First-principles data

crystal & symmetry & case & expt. & method & remark & result \\
\hline
FePt4Ni4 & I4/mmm, No. 139 & (100) surface plane, 7.8 Å film & - & r2SCAN+rVV10 & - & work function φ 4.79 eV \\
LuIr3B2 & P6/mmm, No. 191 & neutral point defect V_{B}, 36-atom cell, from the pure elements & - & PBEsol & - & formation energy E_f 0.76 eV \\
Cu2HgSnS4 & I-42m & V substituting for Sn, 1 in 4 & - & HSE06 & doubtful: it includes the strain energy of another functional's geometry & energy of substitution -1.24 eV \\
SrNiCu2 & R3m, No. 160 & - & - & PET-OMat-S (machine-learned potential) & - & ΔEf -0.07 eV per atom \\
CaAg2Sn & Pmmn, No. 59 & point defect Hf_{Ca}, 1 in 8 & - & PBEsol & - & energy of substitution 1.25 eV \\
CaCu2Al & P63/mmc & (10-10) surface, 10.9 Å film & - & r2SCAN & - & average distance from each atom to its closest neighbor 2.577 Å; slab thickness between the outermost nuclei 9.135 Å; separation of the closest pair of atoms 2.458 Å \\
IrPtPd4Ge8 & P-1, No. 2 & - & - & PET-OMat-S (machine-learned potential) & - & bulk elastic modulus 114 GPa \\
HgZn4S3Te2 & R3m & (11-20) surface, 4.1 Å film & - & HSE06 & - & computed electronic band gap 3.13 eV \\
Mg4In2N & I4_1/amd, No. 141 & (110) surface plane, 7.7 Å film & - & HISS & doubtful: it includes the strain energy of another functional's geometry & surface energy 1.05 J/m^2 \\
RuPtNi2Al4 & P4/mmm, No. 123 & neutral point defect V_{Ni} (site 1 of 2), 32-atom cell & - & PBEsol & - & DOS within ~0.4 eV of EF 0.376 states/eV per atom \\
Zn2CdHgTe4 & I-42m, No. 121 & - & - & PBEsol & - & average volume per atom 31.0 Å³/atom \\
Sr2WAgO6 & C2/m, No. 12 & point defect La_{Sr}, 1 in 6 & - & HSE06 & doubtful: the cells may differ in a second way, such as a distortion that only some of them made, so their differences needn't come from the stated change & DOS within ~0.4 eV of EF 0.003 states/eV per atom \\
Ga8RhSe7 & Pm, No. 6 & middle pair & - & rVV10 & - & computed HOMO-LUMO gap 0.000 eV \\
Sc2HfRu3 & P4/mmm, No. 123 & neutral point defect V_{Sc}, 24-atom cell & - & r2SCAN & - & DOS within ~0.4 eV of EF 0.818 states/eV per atom \\
pyrite-type ZnO2 & - & point defect Ti_{Zn}, 1 in 8 & ZnO2 (Pa-3): band gap 4.6 eV (nanostructure, optical absorption) & WC & - & computed max. energy gap near EF 1.169 eV; computed HOMO-LUMO gap 1.169 eV \\
MgY3Cu8 & Cm, No. 8 & point defect Ag_{Cu} (site 3 of 4), 1 in 24 & - & r2SCAN & - & lattice parameter a 8.941 Å; lattice parameter b 5.170 Å; lattice constant c 8.995 Å; average distance from the dopant site to its 12 nearest neighbors 2.872 Å; change in average atomic volume 1.259 % \\